Computed values

PBE predicts that a (111) surface slab of cobalt disilicide (thickness: approx. 9 Å) has a calculated bandgap energy of 0.0 eV. GW (G0W0 from PBEsol) gives InZnSiN3 [Cc, monoclinic] a calculated bandgap energy of 2.7 eV. r²SCAN predicts that the (11-20) surface of NaSnP [P63mc] (7.7 Å film) has a calculated bandgap energy of 1.3 eV. In the lab, bulk NaSnP (P63mc) shows a band gap of 0.95 eV (powder, diffuse reflectance). r2SCAN+D4 gives BiInSe2Te [R3m, rhombohedral] a calculated bandgap energy of 0.6 eV. PBE predicts that the (11-20) surface of Al2NP [P3m1] (7.0 Å film) has a calculated bandgap energy of 1.5 eV. HSE06@PBE gives Bi2Te2Se [R3m, rhombohedral] a calculated bandgap energy of 0.7 eV. Experimentally, Bi2Te2Se (R-3m) has a band gap of 0.3 eV. LDA predicts that a (110) surface slab of mercuric telluride (thickness: approx. 7 Å) has a calculated bandgap energy of 0.7 eV. PBE gives Si2CGe (010) [Cm, monoclinic] (6.9 Å thick layer) a calculated bandgap energy of 0.3 eV. PBE predicts that a (010) surface slab of InAl2P3 (thickness ≈ 12 Å, indexed as {110} in the underlying cubic cell, As substituted for the outermost P) has a calculated bandgap energy of 1.0 eV. PBEsol gives tetragonal zirconium dioxide (101) (8.8 Å thick layer) a calculated bandgap energy of 3.7 eV. Measurements on bulk ZrO2 (tetragonal, P42/nmc) find a band gap of 5.8 eV. PBEsol gives the (100) surface of GeSiN2O [P21] (9.6 Å film) a calculated bandgap energy of 2.8 eV. HSE06@PBE predicts that berlinite-type gallium orthophosphate has a calculated bandgap energy of 6.3 eV. Experimentally, GaPO4 (P3121) has a band gap of 7.1 eV. vdW-DF gives YPb2VO6 [Amm2, orthorhombic] a calculated bandgap energy of 2.4 eV. WC predicts that a 2D slab of Sb2Se2Te [R-3m, rhombohedral] (1 ML) has a calculated bandgap energy of 0.8 eV. PBEsol predicts that a (010) surface slab of CsRb (around 13 Å in thickness, indices relative to the ordered structure's axes, outermost Cs exchanged for Ba) has a calculated bandgap energy of 0.0 eV. HSE06@PBE gives SnGeSe2 (110) [Cmc21, orthorhombic] (8.3 Å thick layer) a calculated bandgap energy of 1.2 eV. PBEsol predicts that CdInAlO4 (11-20) [R3m, rhombohedral] (8.4 Å thick layer) has a calculated bandgap energy of 1.1 eV. LDA gives Pb2SnS3 [P21/m, monoclinic] (remark: doubtful: the gap is so narrow that the bands may be crossed or inverted) a calculated bandgap energy of 0.1 eV. PBE gives the (100) surface of RhPd2 [C2/m] (6.7 Å film) a calculated bandgap energy of 0.0 eV. PBE gives Ta3Nb2C5 [Immm, orthorhombic] a calculated bandgap energy of 0.0 eV. r²SCAN predicts that RuNiSi2 (100) [Pmn21, orthorhombic] (7.5 Å thick layer) has a calculated bandgap energy of 0.0 eV. r2SCAN+D3(BJ) predicts that a 2D slab of lithium hydroxide [P4/nmm, tetragonal] (number of layers: 4) has a calculated bandgap energy of 4.6 eV. HSE06@PBE gives lead monoxide [Pmn21, orthorhombic] a calculated bandgap energy of 2.6 eV. Experiment gives PbO (phase not stated) a band gap of 1.9 eV (298 K). PBEsol predicts that NaInTe2 (101) [I4/mcm, tetragonal] (8.1 Å thick layer) has a calculated bandgap energy of 1.1 eV. HSE06 predicts that Ba3Sc2O6 [I4/mmm] has a calculated bandgap energy of 3.5 eV. PBE gives MnP-type nickel monosilicide (100) [Pnma, orthorhombic] (7.8 Å thick layer) a calculated bandgap energy of 0.0 eV. As measured, bulk NiSi (Pnma) has a band gap of 0 eV (a metal, no gap). HSE06@PBE gives zinc-blende aluminium phosphide (110) (5.8 Å thick layer) a calculated bandgap energy of 1.1 eV. Experiment gives bulk AlP (F-43m) a band gap of 2.42 eV (298 K). PBE predicts that B1 lanthanum arsenide (001) (15.5 Å thick layer) has a calculated bandgap energy of 0.0 eV. PBE predicts that Au2Ge2Te5 (11-20) [P-3m1, trigonal] (6.3 Å thick layer) has a calculated bandgap energy of 0.0 eV. LDA predicts that a 2D slab of BiVS2Se2 [Pm, monoclinic] (number of layers: 2) has a calculated bandgap energy of 0.0 eV. PBE predicts that ZrMoP2 [P-6m2, hexagonal] has a calculated bandgap energy of 0.0 eV. LDA (VWN) predicts that 4H hexagonal elemental silver has a calculated bandgap energy of 0.0 eV. In experiments on Ag (phase not stated), the band gap is 0 eV (a metal, no gap).